Calculated properties

karrooite (MgTi2O5) (Cmcm), at 5 GPa by DFT-PBEsol -> cell length a 3.706 Å, unit cell dimension b 9.623 Å, lattice parameter c 9.869 Å, ρ$_{calc}$ 3.775 g/cm3, mean nearest-neighbour distance 1.875 Å, Ti-site bond length averaged over the 6 nearest neighbours 1.958 Å [expt.: MgTi2O5 (Cmcm): a = 3.745, b = 9.728, c = 9.99 Å (diffraction, on the paper's own axes); MgTi2O5 (Cmcm) at ambient pressure: density 3.58 g/cm³]
CaZn$_{2}$Sb$_{2}$ (P-3m1, trigonal) by DFT-PBE -> ΔH$_{f}$ -0.4 eV per atom
GeSi$_{2}$N$_{4}$ (Pm, monoclinic), under uniaxial strain of -3% in the [001] direction by AM05 -> harmonic mean of the directional hole effective masses 1.183 m_0
MnFe$_{3}$ (P4/mmm, tetragonal), (110) in-plane biaxial strain of -1% by RPBE -> magnetic moment per atom 1.9 μB per atom
CrPCl, freestanding sheet, uniaxial strain of +3% in the sheet plane, transverse to the shortest primitive vector, no Poisson relaxation by HSEsol -> magnetic moment per atom 0.7 μB per atom
Ba$_{2}$HfTiO$_{6}$ (Fm-3m, cubic) by r2SCAN0 -> theoretical smallest valence-to-conduction band gap at the same k-point 5.042 eV
In$_{2}$TlScCl$_{6}$ (Fm-3m, cubic), at 8 GPa by DFT-PBEsol -> cell length a 10.07 Å, ρ$_{calc}$ 4.492 g/cm3, mean nearest-neighbour distance 2.628 Å, Cl-site bond length averaged over the 2 nearest neighbours 2.519 Å
NbTaW$_{2}$ (Cmm2, orthorhombic) by PET-OMat-S (machine-learned potential) -> arithmetic mean of the Voigt and Reuss shear moduli 71.05 GPa, VRH Young's modulus 193.2 GPa, Poisson's ratio (Voigt–Reuss–Hill average) 0.359, polycrystalline longitudinal elastic wave velocity v$_{l}$ 4.564 km/s, speed of sound (shear waves, polycrystal) 2.138 km/s, elastic-constant Debye temperature T$_{D}$ 277.9 K
VWS2Se2 (P-6m2, No. 187) by DFT (LDA) -> N(E) within ~0.2 eV of E$_{F}$ 0.423 states/eV per atom, spin polarization P close to the Fermi level -3.76 %, largest atomic spin magnetic moment 0.481 μB
SrPd$_{2}$AsGe (I4mm, tetragonal) by DFT-r2SCAN -> N(E) within ~0.2 eV of E$_{F}$ 0.453 states/eV per atom
MgEu (Pm-3m, cubic), under uniaxial strain of -2% in the [001] direction by DFT-PBE (remark: doubtful) -> N(E) within ~0.2 eV of E$_{F}$ 1.631 states/eV per atom, spin polarization P close to the Fermi level 56.47 %
rock-salt TiC (Fm-3m) by MEAM (force field) -> volume 11 Å³/atom [expt.: volume 10.13 Å³/atom (diffraction)]
CsW$_{2}$N$_{6}$ (Fd-3m, cubic) by PET-OMAD-S (machine-learned potential) (remark: without LO-TO splitting) -> maximum zone-center phonon frequency (no LO-TO splitting) 899 cm^-1
wurtzite magnesia (P6$_{3}$mc, hexagonal), at 4.5 GPa by DFT-PBEsol -> cell length a 3.453 Å, lattice parameter c 4.150 Å, ρ$_{calc}$ 3.124 g/cm3, mean nearest-neighbour distance 1.994 Å, d$_{min}$(O–first shell) 1.994 Å, longest O bond length in the first coordination shell 2.075 Å [expt.: MgO (magnesia, Fm-3m) at ambient pressure: density 3.58 g/cm³]
Ru$_{3}$NiCuAl$_{3}$ (Amm2, orthorhombic), (001) in-plane biaxial strain of +0.5% by DFT-PBEsol -> N(E) within ~0.2 eV of E$_{F}$ 0.947 states/eV per atom, strain energy E$_{s}$ 0.820 meV/atom, mean in-plane stress (negative in compression) 1.973 GPa
NiAgIn$_{2}$ (P2/m, monoclinic) by DFT-PBE (remark: doubtful: it includes the strain energy of another functional's geometry) -> ΔH$_{f}$ -0.1 eV per atom